Simulation summary

Within MACE-MPA-0 (machine-learned potential), MgCdCu4O6 (Pmm2) is found to have a volume per atom of 11.3 A^3/atom.

Within hybrid DFT (HSE06), intermetallic MoNi₄ (I4/m, #87) is found to have a calculated electronic band gap of 0.00 eV. In experiments on it, the band gap is 0 eV (metallic, no gap).

GeO₅Sr₃ (P4̄3m, #215) was studied in r²SCAN+D3(BJ)-ATM, where its volume per atom equals 16.4 A^3/atom.

ordered YSc₀.₅In₀.₅N₂ (P4/mmm, #123) ((001) plane strained biaxially by -1%) was studied in DFT (PBEsol), where its volume per atom equals 13.0 A^3/atom.

ordered Cd₀.₂₅Mg₀.₇₅S (Pmm2, #25) was studied in SG4, where its static relative permittivity equals 7.3.

Within PET-OMAD-S (machine-learned potential), Ag2ZnGeSe4 (I-4) is found to have a volume per atom of 24.2 A^3/atom.

Within DFT (r2SCAN), L12 Pd₃Sn (Pm3̄m, #221) ((111) plane strained biaxially by +1.5%) is found to have a calculated electronic band gap of 0.00 eV.

intermetallic V₅Fe (P4/mmm, #123) was studied in MACE-MPA-0 (machine-learned potential), where its formation energy per atom equals -0.09 eV per atom.

ordered In₀.₄Ga₀.₂Al₀.₄Sb (R3m, #160) was studied in PET-OMat-S (machine-learned potential), where its formation energy per atom equals -0.11 eV per atom.

Within rMS-RPBEl, BaPtZnGa2 (I-4m2) is found to have a formation energy per atom of -0.52 eV per atom.

Within CHGNet 0.3.0+D3(BJ) (machine-learned potential), FLiO₃S (C2/m, #12) ((001) plane strained biaxially by -1.5%) (remark: without LO-TO splitting) is found to have a highest-frequency Γ mode without LO–TO splitting of 1252 cm-1.

zircon-type LuO₄P (I4₁/amd, #141) (pressure: 8 GPa) was studied in DFT (PBEsol), where its volume per atom equals 10.9 A^3/atom. When LuO4P (I41/amd) at ambient pressure is measured, the volume is 11.45 Å³/atom (diffraction).

Within MACE-MPA-0 (machine-learned potential), η-AuSn₄ (Ccce, #68) ((001) plane strained biaxially by +0.8%) is found to have an energy difference ΔE with respect to the unstrained lattice of 0.712 meV atom⁻¹ and a mean biaxial stress (tension positive) of 0.533 GPa.

Pb4SSe2Te (P2/m) was studied in SevenNet-0 (machine-learned potential), where its min. optical phonon freq. at Γ (imag. as negative) equals -44.88 cm-1.

ordered Sc₀.₆Ga₀.₂Al₀.₂N (R3m, #160) (+1.5% [0001] uniaxial strain) was studied in DFT (PBEsol), where its calculated electronic band gap equals 2.29 eV.

Within DFT (r2SCAN), intermetallic Zn₃Cu (I4/mmm, #139) is found to have a volume per atom of 13.1 A^3/atom.

Within DFT (r2SCAN), ordered AgI₀.₇₅Cl₀.₂₅ (Pm3̄m, #221) is found to have a volume per atom of 27.0 A^3/atom.

Within DFT (r2SCAN), intermetallic ScHfPtPd (F4̄3m, #216) is found to have a DOS within ~0.2 eV of EF of 0.751 states/eV per atom, a mean Fermi velocity ⟨vF⟩ of 5.125 10⁵ m/s, a directionally averaged bare plasma frequency of 5.708 eV and a ρ × λ (directional average) of 8.527 10⁻¹⁶ Ω m².

Within hybrid DFT (HSE06), SrGaAlS₄ (strontium gallium aluminum sulfide) (P4/nbm, #125) is found to have a min. optical phonon freq. at Γ (imag. as negative) of 57.90 cm-1.

Within hybrid DFT (HSE06), LiCaP (P-62m) is found to have a calculated electronic band gap of 2.19 eV.

Within PET-OMat-S (machine-learned potential), RuO2 (P42/mnm) is found to have a min. optical phonon freq. at Γ (imag. as negative) of 193.1 cm-1.

Within DFT (r2SCAN), W2N (P63/mmc) (+4.5% biaxial strain in the (10-10) plane, other dimensions held) is found to have a calculated electronic band gap of 0.00 eV.

ordered Cd₀.₇₅Hg₀.₂₅S₀.₅Se₀.₅ (R3m, #160) (+1.12% [0001]/[112̄0] shear strain) was studied in hybrid DFT (HSE06) (remark: without LO-TO splitting), where its highest-frequency Γ mode without LO–TO splitting equals 283 cm-1.

CrCuTe4 (P2/m) was studied in hybrid DFT (HSE06), where its volume per atom equals 27.0 A^3/atom.